With PBEsol, we obtain for SnSeO5 (C2/c) (at 1.5 GPa) a volume per atom of 14 A^3/atom.
Calculations on Zr2TiPd2Ni2As4 (Pm) (-3% biaxial strain in the (001) plane) with HSE06 yield a calculated VBM–CBM gap of 0.0 eV.
With PET-OMat-S (machine-learned potential), we obtain for Nb3Hf3GeSi2 (P-62m) a bulk modulus K of 156 GPa.
Calculations on In7GaP2As6 (Pmm2) with B3LYP yield a calculated smallest direct gap of 0.846 eV.
Calculations on CaPbSn2Te4 (P2/m) with r²SCAN yield a volume per atom of 33 A^3/atom.
With HSE06, we obtain for W3MoO12 (I4mm) a calculated VBM–CBM gap of 1.4 eV.
Calculations on ZnGa2S4 (P-3m1) with rev-vdW-DF2 yield a harmonic mean of the directional hole effective masses of 0.516 m₀.
Calculations on Ca3NiVO6 (R-3c) with MACE-MPA-0 (machine-learned potential) yield a Hill-averaged shear modulus GH of 59.34 GPa, a VRH-averaged elastic modulus E of 153.3 GPa, an elastic constant C11 of 210.6 GPa, an elastic constant C12 of 91.97 GPa, an elastic constant C13 of 55.64 GPa and an elastic constant C33 of 277.7 GPa.
Calculations on C9H5N (P-1) (at 1 GPa) with non-SCC DFTB+LJ (tight binding) yield a calculated smallest direct gap of 3.880 eV.
With WC, we obtain for CoNiAl2 (I4/mmm) an E_form of -0.6 eV atom⁻¹.
With r²SCAN, we obtain for CaCuO2 (Cmmm) (+1.5% uniaxial strain along [001]) a longest O bond length in the first coordination shell of 1.949 Å and an average transverse strain of -0.101 %.
With HSEsol, we obtain for SnGeSi6 (C2) (C2 order) a calculated VBM–CBM gap of 1.0 eV.
With PBEsol, we obtain for CdHg4Se3STe (C222_1) (+2% biaxial strain in the (010) plane) an energy relative to the unstrained structure of 2.777 meV atom⁻¹ and a direction-averaged in-plane stress σip (positive for tension) of 0.731 GPa.
With WC, we obtain for FeVSb2O8F2 (P-1) an E_form of -1.6 eV atom⁻¹.
Calculations on LaAlSiO (P6_3mc) (at 7.5 GPa) with PBEsol yield a volume per atom of 18 A^3/atom.
Calculations on Ti6IrGa2 (P-62m) with r²SCAN+rVV10 yield a DOS within ~0.2 eV of EF of 1.035 states/eV per atom.
Calculations on MgCdZn2Se2S2 (Cm) with r²SCAN yield an electron effective mass m* of 0.17 m₀.
Calculations on Zr3NiGe2Si2 (Pmm2) (at 20 GPa) with PBEsol yield a volume per atom of 15 A^3/atom.
Calculations on Nb4Au3 (P6/mmm) with HSE06 yield an E_form of 0.1 eV atom⁻¹.
With HSE06, we obtain for CsBe4Sb3 (P4/mmm) (remark: doubtful: it includes the strain energy of another functional's geometry) an E_form of 0.0 eV atom⁻¹.
Calculations on Pb2Sn2MgS5 (R3m) with HSE06 yield a calculated VBM–CBM gap of 0.3 eV.
With PBEsol, we obtain for Y2SbTe (P4/mmm) a DOS within ~0.4 eV of EF of 0.380 states/eV per atom and an E − E(R-3m ordering) of 2.337 meV atom⁻¹.
With PBEsol, we obtain for HfTiMn2Cu8Ga4 (I4/mmm) an E_form of -0.1 eV atom⁻¹.
Calculations on SrO2 (I4/mmm) (at 3 GPa) with PET-OMAD-S (machine-learned potential) yield a volume per atom of 13 A^3/atom. As measured, SrO2 (I4/mmm) at ambient pressure has a volume of 13.76 Å³/atom (diffraction).